First-principles data

With r2SCAN+D3(BJ), we obtain for C<sub>2</sub>H<sub>10</sub>N<sub>2</sub>OTe<sub>3</sub>W (space group P2<sub>1</sub>/c, No. 14) a mean atomic volume of 14 Å³/atom. Calculations on L21 Ni<sub>2</sub>CuSn (at 4 gigapascals) with DFT-PBEsol yield a mean atomic volume of 13 Å³/atom. When Ni2CuSn (Fm-3m) at ambient pressure is measured, the volume is 13.05 Å³/atom (diffraction). With r2SCAN+rVV10, we obtain for As1 La4 Te2 Ti1 (space group P2/m, No. 10) a mean atomic volume of 33 Å³/atom. With DFT-PBEsol, we obtain for WSb2 (space group Pnnm) a mean atomic volume of 23 Å³/atom. Calculations on Ga3 In2 N5 (space group R3m, No. 160) (+0.5% [11-20] uniaxial strain) with GFN1-xTB (tight binding) yield a mean atomic volume of 14 Å³/atom. Calculations on Ba1 P1 Ru2 Si1 (space group I4mm, No. 107) (-2% [001] uniaxial strain) with CHGNet 0.3.0 (machine-learned potential) yield a mean atomic volume of 21 Å³/atom. With EAM (force field), we obtain for Co3 Cu6 Ti1 Zr2 (space group Fmmm, No. 69) (+1.6% equibiaxial strain in (001)) (remark: doubtful: it relaxed to a cell whose proportions differ from the given one's by over 8%) a mean atomic volume of 14 Å³/atom. Calculations on Al8 W1 (space group I4/mmm, No. 139) with PET-OMat-S (machine-learned potential) yield a mean atomic volume of 16 Å³/atom. With MS-PBEl, we obtain for Ca2 Mo1 O6 Sc1 (space group C2/m, No. 12) (remark: doubtful) a mean atomic volume of 13 Å³/atom. Calculations on In2 Li3 (space group R-3m, No. 166) (-0.5% equibiaxial strain in (0001)) with DFT (r2SCAN) yield a mean atomic volume of 19 Å³/atom. In experiments on unstrained In2 Li3 (R-3m), the volume is 19.18 Å³/atom (diffraction). Calculations on Cd1 Hg1 Se1 Te4 Zn3 (space group Pm, No. 6) (+1.5% [010] uniaxial strain) with SevenNet-l3i5 (machine-learned potential) yield a mean atomic volume of 31 Å³/atom. Calculations on Cd1 Cs2 Sb2 Sr1 (space group P-4m2, No. 115) with MS2 yield a mean atomic volume of 41 Å³/atom.